{"compound": "rhombohedral aluminum telluride AlTe", "space_group": "R-3m, No. 166", "method": "r2SCAN+rVV10", "compression modulus [GPa]": 25}
{"compound": "orthorhombic yttrium tantalum nitride YTaN₂", "space_group": "Pnma, No. 62", "method": "DFT (r2SCAN)", "compression modulus [GPa]": 231}
{"compound": "tetragonal Nb₅Cr₄Fe intermetallic", "space_group": "P4/mmm, No. 123", "method": "DFT (r2SCAN)", "compression modulus [GPa]": 182}
{"compound": "orthorhombic VFeCoNi intermetallic", "space_group": "Pmmm, No. 47", "method": "DFT (r2SCAN)", "compression modulus [GPa]": 184}
{"compound": "HfZr4C5", "space_group": "I4/mmm", "method": "DFT (r2SCAN)", "compression modulus [GPa]": 234}
{"compound": "InAlVF6", "space_group": "P312", "method": "r2SCAN+U", "compression modulus [GPa]": 43}
{"compound": "cubic K₂PtBr₆", "space_group": "Fm-3m, No. 225", "method": "r2SCAN+rVV10", "compression modulus [GPa]": 20, "experiment": "bulk modulus = 15.2 GPa (Brillouin scattering / ultrasonics)"}
{"compound": "orthorhombic N1 Nd3 S3", "space_group": "Pnma, No. 62", "method": "DFT (r2SCAN)", "compression modulus [GPa]": 60}
{"compound": "orthorhombic IrAu₂Zn₈ intermetallic", "space_group": "Immm, No. 71", "method": "DFT (r2SCAN)", "compression modulus [GPa]": 123}
{"compound": "tetragonal zirconium vanadium nickel phosphide Zr₄VNi₄P₄", "space_group": "I4/m, No. 87", "method": "DFT (r2SCAN)", "compression modulus [GPa]": 187}
{"compound": "LaNi2Zn5", "space_group": "Immm", "method": "DFT (r2SCAN)", "compression modulus [GPa]": 86}
{"compound": "tetragonal Ti₅Pd intermetallic", "space_group": "P4/mmm, No. 123", "method": "DFT (r2SCAN)", "compression modulus [GPa]": 117}
{"compound": "trigonal barium ruthenium oxide BaRu₂O₆", "space_group": "P-31m, No. 162", "method": "DFT (r2SCAN)", "compression modulus [GPa]": 100}
{"compound": "monoclinic tantalum platinum selenide Ta₂PtSe₆", "space_group": "C2/m, No. 12", "method": "r2SCAN+rVV10", "compression modulus [GPa]": 43}
{"compound": "hexagonal zirconium copper antimonide Zr₆CuSb₂", "space_group": "P-62m, No. 189", "method": "DFT (r2SCAN)", "compression modulus [GPa]": 119}
{"compound": "monoclinic Fe1 P6 Si1", "space_group": "C2/m, No. 12", "method": "DFT (r2SCAN)", "compression modulus [GPa]": 132}
{"compound": "monoclinic bismuth scandium oxide BiScO₄", "space_group": "P2/c, No. 13", "method": "DFT (r2SCAN)", "compression modulus [GPa]": 151}
{"compound": "tetragonal Y₂Ni₃RhGa₄ intermetallic", "space_group": "P-4m2, No. 115", "method": "DFT (r2SCAN)", "compression modulus [GPa]": 127}
{"compound": "rhombohedral vanadium tungsten germanide V₃W₃Ge₂", "space_group": "R32, No. 155", "method": "DFT (r2SCAN)", "compression modulus [GPa]": 244}
{"compound": "La3Ru2Ag", "space_group": "P4/mmm", "method": "DFT (r2SCAN)", "compression modulus [GPa]": 72}
{"compound": "C28H28CoN2O12", "space_group": "P-1", "method": "r2SCAN+rVV10", "compression modulus [GPa]": 25}
{"compound": "orthorhombic YCo₂Ga₅ intermetallic", "space_group": "Immm, No. 71", "method": "DFT (r2SCAN)", "compression modulus [GPa]": 106}
{"compound": "Yb7Ni4Sn13", "space_group": "P4/m", "method": "DFT (r2SCAN)", "compression modulus [GPa]": 68}
{"compound": "CaLaPdGe2", "space_group": "C2/m", "method": "DFT (r2SCAN)", "compression modulus [GPa]": 69}